Computed values

| Crystal | Symmetry | Case | Theory | Volume [Å³/atom] | observed |
|---|---|---|---|---|---|
| β-LiAl | Fd-3m | - | LDA | 15.3 | - |
| lanthanum lutetium scandium oxide LaLuSc₂O₆ | P3̄m1 | - | r²SCAN | 14.1 | - |
| Bi₃Sb₂Te₅ | R3̄m | at 4.5 GPa | PET-OMat-S (machine-learned potential) | 29.3 | - |
| gallium aluminum arsenide Ga₃AlAs₄ | P3m1 | - | r²SCAN | 22.8 | - |
| CuGaSSe | P3m1 | +1% biaxial strain in the (11-20) plane | PET-OMat-S (machine-learned potential) | 21.5 | - |
| LaCoO₃ (lanthanum cobaltite) | R3̄c | - | PBEsol | 10.9 | LaCoO3 (Pm-3m): volume = 11.15 Å³/atom (diffraction) |
| ZrN (zirconium nitride) | P6₃/mmc | - | r²SCAN | 12.1 | ZrN (Fm-3m): volume = 11.99 Å³/atom (diffraction) |
| Nb₂O₅ (niobium(V) oxide) | P2/m | - | PBEsol | 13.7 | Nb2O5 (C2/c): volume = 11.91 Å³/atom (diffraction) |